compound  space group  case  method  result  experiment
WZ InP  -  -  HSE06  shear modulus (Hill average) 35.61 GPa; Young's modulus (Hill average) 90.76 GPa; elastic constant C11 117.6 GPa; elastic constant C12 46.17 GPa; elastic constant C13 34.64 GPa; elastic constant C33 137.5 GPa  InP (F-43m): shear modulus = 34.3 GPa (isotropic average of measured elastic constants), Young's modulus = 86 GPa
cubic Laves phase HfCr2  -  -  PET-OMat-S (machine-learned potential)  shear modulus (Hill average) 64.27 GPa; Young's modulus (Hill average) 172.8 GPa; elastic constant C11 263.6 GPa; elastic constant C12 145.6 GPa; elastic constant C44 68.04 GPa; Poisson's ratio (Hill average) 0.344  -
Cr3Sn  Pm-3n  -  SevenNet-0 (machine-learned potential)  shear modulus (Hill average) 42.66 GPa; Young's modulus (Hill average) 120.3 GPa; elastic constant C11 297.1 GPa; elastic constant C12 186.7 GPa; elastic constant C44 35.88 GPa; highest zone-centre vibration of the computed cell 289.1 cm⁻¹  -
hexagonal NaLaNiCuAs2  P-6m2  (2+2) SL  SevenNet-l3i5 (machine-learned potential)  shear modulus (Hill average) 23.56 GPa; Young's modulus (Hill average) 60.07 GPa; elastic constant C11 116.2 GPa; elastic constant C12 53.17 GPa; elastic constant C13 27.42 GPa; elastic constant C33 36.34 GPa  -
WV2Re2Al  Imm2  1 + 1 superlattice  MACE-MPA-0 (machine-learned potential)  shear modulus (Hill average) 75.28 GPa; Young's modulus (Hill average) 206.1 GPa; highest zone-centre vibration of the computed cell 250.3 cm⁻¹; Poisson's ratio (Hill average) 0.368; longitudinal speed of sound in a polycrystal 5.328 km/s; transverse speed of sound in a polycrystal 2.431 km/s  -
rock-salt SrO  Fm-3m  -  MACE-MPA-0+D3(BJ) (machine-learned potential)  shear modulus (Hill average) 60.97 GPa; Young's modulus (Hill average) 149.8 GPa; elastic constant C11 188.3 GPa; elastic constant C12 43.66 GPa; elastic constant C44 54.40 GPa; Poisson's ratio (Hill average) 0.228  shear modulus = 58.1 GPa (298 K), Young's modulus = 143 GPa (cubic, 293 K, polycrystal average from single-crystal data), C11 = 173 GPa, C12 = 43.5 GPa (rock salt, single crystal), C44 = 59 GPa (cubic, single crystal, 300 K), Poisson's ratio = 0.212 (300 K, Hill average of single-crystal elastic constants)
ZrO2  P42/nmc  -  PBEsol  shear modulus (Hill average) 76.91 GPa; Young's modulus (Hill average) 203.4 GPa; elastic constant C11 372.6 GPa; elastic constant C12 223.3 GPa; elastic constant C13 65.40 GPa; elastic constant C33 311.6 GPa  Young's modulus = 200 GPa (TZP ceramic); ZrO2 (phase not stated): shear modulus = 95 GPa (ceramic, 298 K, dense, CaO-stabilised)
CuInSeS  Pm  2 + 2 superlattice  BEEF-vdW  shear modulus (Hill average) 21.84 GPa; Young's modulus (Hill average) 57.75 GPa; Poisson's ratio (Hill average) 0.322; longitudinal speed of sound in a polycrystal 4.087 km/s; transverse speed of sound in a polycrystal 2.095 km/s; elastic Debye temperature 241.8 K  -
orthorhombic AgGaSeS  Pmm2  (1+1) SL  LDA  shear modulus (Hill average) 21.38 GPa; Young's modulus (Hill average) 58.45 GPa; highest zone-centre vibration of the computed cell 330.2 cm⁻¹; Poisson's ratio (Hill average) 0.367; longitudinal speed of sound in a polycrystal 4.308 km/s; transverse speed of sound in a polycrystal 1.976 km/s  -
monoclinic La4Se3S3  Pm  (1+1) SL  PET-OMat-S (machine-learned potential)  shear modulus (Hill average) 21.31 GPa; Young's modulus (Hill average) 56.45 GPa; highest zone-centre vibration of the computed cell 277.0 cm⁻¹; Poisson's ratio (Hill average) 0.325; longitudinal speed of sound in a polycrystal 4.018 km/s; transverse speed of sound in a polycrystal 2.047 km/s  -
zincblende ScN  -  -  LDA  shear modulus (Hill average) 44.74 GPa; Young's modulus (Hill average) 122.7 GPa; elastic constant C11 188.0 GPa; elastic constant C12 143.7 GPa; elastic constant C44 71.40 GPa; Poisson's ratio (Hill average) 0.371  -
tetragonal Ga2Se2S  I41md  -  SevenNet-0 (machine-learned potential)  shear modulus (Hill average) 10.59 GPa; Young's modulus (Hill average) 27.48 GPa; elastic constant C11 53.15 GPa; elastic constant C12 11.02 GPa; elastic constant C13 9.28 GPa; elastic constant C33 39.71 GPa  -